Computed values

Crystal & Space group & System & Method & Remark & Result & measured \\
\hline
trigonal TiSiC$_2$ & P3m1, no. 156 & vanadium-on-Ti substitution (site 2 of 3), sublattice concentration 1/12 & PBEsol & doubtful: the moment doesn't fit the electron count, so bands are partly filled on this k-mesh & calculated widest gap near the Fermi level 0.905 eV; calculated gap between filled and empty levels 0.000 eV & - \\
rhombohedral ScInN$_2$ & R$\bar{3}$m, no. 166 & - & PBE & - & calculated widest gap near the Fermi level 1.903 eV; calculated gap between filled and empty levels 1.903 eV & - \\
orthorhombic HfO$_2$ (hafnium dioxide) & P2$_1$2$_1$2, no. 18 & - & HSE06@PBE & - & calculated widest gap near the Fermi level 5.676 eV; calculated gap between filled and empty levels 5.676 eV & HfO2 (phase not stated): band gap = 5.8 eV (approximate) \\
GeBiSbTe4 & No. 160 & - & LDA & - & calculated widest gap near the Fermi level 0.321 eV; calculated gap between filled and empty levels 0.321 eV & GeBiSbTe4 (trigonal, R-3m): band gap = 0.2 eV \\
monoclinic AuCrO$_2$ & C2/m, no. 12 & - & HSE06 & - & calculated widest gap near the Fermi level 2.029 eV; calculated gap between filled and empty levels 2.029 eV; largest spin moment on one atom 2.393 μB & - \\
WMoSe2Te2 & P-6m2 & - & rSCAN & - & calculated widest gap near the Fermi level 0.806 eV; calculated gap between filled and empty levels 0.806 eV & - \\
wurtzite cadmium selenide & - & I-on-Se substitution, I doping level: 5.56% & PBEsol & - & calculated widest gap near the Fermi level 0.365 eV; calculated gap between filled and empty levels 0.000 eV & undoped CdSe (P63mc): band gap = 1.7 eV (300 K) \\
tetragonal TiO$_2$ (titania) & I4/m, no. 87 & - & AM05 & - & calculated widest gap near the Fermi level 1.591 eV; calculated gap between filled and empty levels 1.591 eV & TiO2 (anatase, I41/amd): band gap = 3.2 eV (bulk) \\
tetragonal MgScSe$_2$I & I$\bar{4}$m2, no. 119 & Zr-on-Sc substitution, sublattice concentration 1/5 & HSEsol & - & calculated widest gap near the Fermi level 1.780 eV; calculated gap between filled and empty levels 0.685 eV; net spin moment of the cell 0.998 μB; largest spin moment on one atom 0.624 μB & - \\
rhombohedral Na$_3$CuO$_2$ & R$\bar{3}$c, no. 167 & Zn-on-Cu substitution, sublattice concentration 1/4 & PBE & - & calculated widest gap near the Fermi level 1.057 eV; calculated gap between filled and empty levels 0.000 eV & - \\
rhombohedral Li$_2$ZrMoO$_6$ & R3, no. 146 & W-on-Mo substitution, sublattice concentration 1/4 & PBE0@PBE & - & calculated widest gap near the Fermi level 5.707 eV; calculated gap between filled and empty levels 5.707 eV & - \\
monoclinic Ga$_5$P$_2$As$_3$ & Cm, no. 8 & - & PBEsol & - & calculated widest gap near the Fermi level 0.578 eV; calculated gap between filled and empty levels 0.578 eV & GaAs0.6P0.4 (alloy, F-43m): band gap = 1.91 eV (300 K) \\
trigonal CdHgZn$_6$S$_8$ & P3m1, no. 156 & neutral missing S atom (site 4 of 8), 48 atoms per supercell & PBE+D4 & - & calculated widest gap near the Fermi level 0.957 eV; calculated gap between filled and empty levels 0.957 eV & - \\
monoclinic Al$_2$PAs & Pm, no. 6 & - & r2SCAN & - & calculated widest gap near the Fermi level 1.648 eV; calculated gap between filled and empty levels 1.648 eV & - \\
Si & I41/amd & neutral F interstitial, under -0.8% of biaxial strain in the (001) plane, 32-atom cell & WC & - & calculated widest gap near the Fermi level 0.296 eV; calculated gap between filled and empty levels 0.000 eV & undoped Si (phase not stated): band gap = 1.12 eV (298 K, indirect, bulk) \\
ScPb2NbO6 & Amm2 & neutral O vacancy (next to 2 Sc), 30-atom cell & PBE & - & calculated widest gap near the Fermi level 1.496 eV; calculated gap between filled and empty levels 0.890 eV & undoped ScPb2NbO6 (alloy, Pm-3m): band gap = 3.2 eV (optical absorption edge) \\